Calculated properties

Formula	Symmetry	System	Theory	Remark	Atomic volume [Å³/atom]	expt.
cubic HfO2	Fm-3m, No. 225	-	BLYP	-	11.3	volume 11.15 Å³/atom (diffraction)
Hg2 S1 Te1	P3m1, No. 156	-	SevenNet-0 (machine-learned potential)	-	32.0	-
tungsten oxide WO3	P-421m, No. 113	(001) plane strained biaxially by -2%	PBE	-	14.2	unstrained WO3 (P21/c): volume 13.24 Å³/atom (diffraction)
Pb2 Se1 Te1	Imma, No. 74	-	PBE	-	32.6	-
sodium lanthanum zirconium oxide NaLaZr2O6	Fm-3m, No. 225	-	PBEsol	-	13.8	-
Al1 As1 In1 P1	R3m, No. 160	(0001) plane strained biaxially by -1%	PBEsol	-	23.7	-
K3Mn2NiO6	P-1	-	PBE+U	-	16.2	-
Ge3 Ni2 Pt2 Si1	Pm, No. 6	-	PBEsol	-	14.3	-
Al1 In1 N1 Sb1	P3m1, No. 156	-	PBEsol	-	21.4	-
orthorhombic LaLuO3	-	-	SCAN	doubtful: the cell isn't fully relaxed	14.5	-
Cu-Ga-Pb compound Cu6GaPb	Pmm2, No. 25	[100] axis strained uniaxially by -2%	PET-OMat-S (machine-learned potential)	-	14.2	-
copper selenide Cu3Se2	P-421m, No. 113	(001) plane strained biaxially by +2.25%	PET-OMat-S (machine-learned potential)	-	18.0	unstrained Cu3Se2 (P-421m): volume 17.56 Å³/atom (diffraction)
lanthanum yttrium ruthenium silicide LaYRu6Si4	Pmmm, No. 47	(010) plane strained biaxially by -1%	PBEsol	-	15.9	-
lithium aluminum lead oxide LiAlPb2O6	Pmm2, No. 25	-	PBE	-	14.0	-
Bi-Cu-Sn compound Bi2CuSn	Pm, No. 6	-	PBEsol	-	25.5	-
sudburyite (PdSb)	P63/mmc	+4.5% biaxial strain in the (10-10) plane	PBE	-	21.8	unstrained PdSb (P63/mmc): volume 20.10 Å³/atom (diffraction)